{"formula": "Ag2CuAl", "sg": "Pmm2", "xc": "PET-MAD-S 1.6 (machine-learned potential)", "bulk modulus [GPa]": 108}
{"formula": "normal spinel magnesium orthotitanate", "sg": "Fd-3m, no. 227", "xc": "LDA", "computed smallest direct gap [eV]": 4.593}
{"formula": "Cu2 N1 Ni2", "sg": "P4/mmm, no. 123", "xc": "SevenNet-0 (machine-learned potential)", "lowest optical phonon at the zone centre (negative if imaginary) [cm⁻¹]": 94.46}
{"formula": "Al1 Ga1 O3", "sg": "R3, no. 146", "case": "+0.75% biaxial strain in the (0001) plane", "xc": "PET-OMat-S (machine-learned potential)", "energy relative to the unstrained cell [meV/atom]": 1.601, "mean in-plane stress, positive in tension [GPa]": 3.486}
{"formula": "distorted inverse spinel lithium copper vanadate", "case": "-4.5% biaxial strain in the (010) plane", "xc": "PBE", "computed band gap [eV]": 0.0, "observed": "LiCuVO4 (Imma): optical gap = 2.15 eV (single crystal, along b, ellipsometry on cooling)"}
{"formula": "VWMo2S8", "sg": "P-6m2", "case": "on the lattice of TaWMo2S8", "xc": "LDA", "density of states within about 0.4 eV of the Fermi level [states/eV per atom]": 0.205, "spin polarisation near the Fermi level [%]": -6.96, "largest spin moment on one atom [μB]": 0.313}
{"formula": "Al2 In1 O6 Sc1", "sg": "R3, no. 146", "case": "-1.5% uniaxial strain along [0001]", "xc": "PBE", "computed smallest direct gap [eV]": 3.292}
{"formula": "Ru3Co6Ni5", "sg": "P3m1", "xc": "PBEsol", "density [g/cm³]": 10.10, "mean distance to the nearest neighbour [Å]": 2.459, "lattice constant a [Å]": 2.544, "lattice constant c [Å]": 27.88, "mean distance from the Ni site to its 12 nearest neighbours [Å]": 2.506}
{"formula": "ScAlN2", "sg": "I41/amd", "case": "+1.6% biaxial strain in the (001) plane, other dimensions held", "xc": "SevenNet-0 (machine-learned potential)", "energy relative to the unstrained cell [meV/atom]": 8.223, "mean in-plane stress, positive in tension [GPa]": 7.700}
{"formula": "C1 Mo3 N1 Ta1", "sg": "Cm, no. 8", "xc": "PET-OMat-S (machine-learned potential)", "bulk modulus [GPa]": 254}
{"formula": "Cr3 O12 W1", "sg": "Pm, no. 6", "case": "+1.2% biaxial strain in the (001) plane", "xc": "rev-vdW-DF2", "lattice constant a [Å]": 4.092, "lattice constant b [Å]": 3.564, "lattice constant c [Å]": 13.26, "density [g/cm³]": 4.567, "mean distance to the nearest neighbour [Å]": 1.690, "shortest distance from Cr to its first shell of neighbours [Å]": 1.575}
{"formula": "Bi1 Ge1 Sb1 Se4", "sg": "I-4m2, no. 119", "xc": "vdW-DF-C09", "volume [Å³/atom]": 27}
{"formula": "Co1 Fe6 Mn1", "sg": "Pmm2, no. 25", "case": "at 16 GPa", "xc": "MEAM (force field)", "volume [Å³/atom]": 11}
{"formula": "Cu2 O1 Se1", "sg": "P-6m2, no. 187", "xc": "PBEsol", "remark": "doubtful", "density of states within about 0.4 eV of the Fermi level [states/eV per atom]": 0.501, "spin polarisation near the Fermi level [%]": -13.08}
{"formula": "Al2 Sb7 Sc5", "sg": "C2/m, no. 12", "xc": "PBE", "volume [Å³/atom]": 26}
{"formula": "Ge1 La1 Ru3 Si1", "sg": "P6_3/mmc, no. 194", "xc": "PBEsol", "computed band gap [eV]": 0.0}
{"formula": "HfGeSi2O8", "sg": "Immm", "xc": "PBEsol", "formation energy [eV/atom]": -2.6}
{"formula": "Cs2 I3 Rb1", "sg": "I4/mmm, no. 139", "xc": "PBE", "hole mass (harmonic mean over directions) [m_e]": 1.375, "shear modulus (Hill average) [GPa]": 4.22, "Young's modulus (Hill average) [GPa]": 10.86, "elastic constant C11 [GPa]": 13.85, "elastic constant C12 [GPa]": 8.83}
{"formula": "O4 Ta1 V1", "sg": "Cmmm, no. 65", "xc": "r²SCAN", "remark": "doubtful: the average over energy may be far from the value at the Fermi level itself, and can even change the other way", "density of states within about 0.2 eV of the Fermi level [states/eV per atom]": 0.367}
{"formula": "NiSi", "sg": "Pmmn", "xc": "r²SCAN", "lowest optical phonon at the zone centre (negative if imaginary) [cm⁻¹]": 180.0}
{"formula": "C7 Si1", "sg": "P-43m, no. 215", "xc": "LDA", "shear modulus (Hill average) [GPa]": 365.9, "Young's modulus (Hill average) [GPa]": 820.9, "elastic constant C11 [GPa]": 765.7, "elastic constant C12 [GPa]": 159.9, "elastic constant C44 [GPa]": 415.1}
{"formula": "Au1 Br3 Cs1", "sg": "C2/m, no. 12", "xc": "HSE06", "computed smallest direct gap [eV]": 1.123, "observed": "Au1 Br3 Cs1 (distorted perovskite, I4/mmm): optical gap = 1.6 eV (optical reflectivity)"}
{"formula": "B1 silicon carbide", "xc": "PBE", "density of states within about 0.2 eV of the Fermi level [states/eV per atom]": 0.153, "mean Fermi velocity [10⁵ m/s]": 4.992, "energy relative to the R3m structure [meV/atom]": 743.3}
{"formula": "TaNbC2", "sg": "P-6m2", "xc": "LAK", "density of states within about 0.2 eV of the Fermi level [states/eV per atom]": 0.207}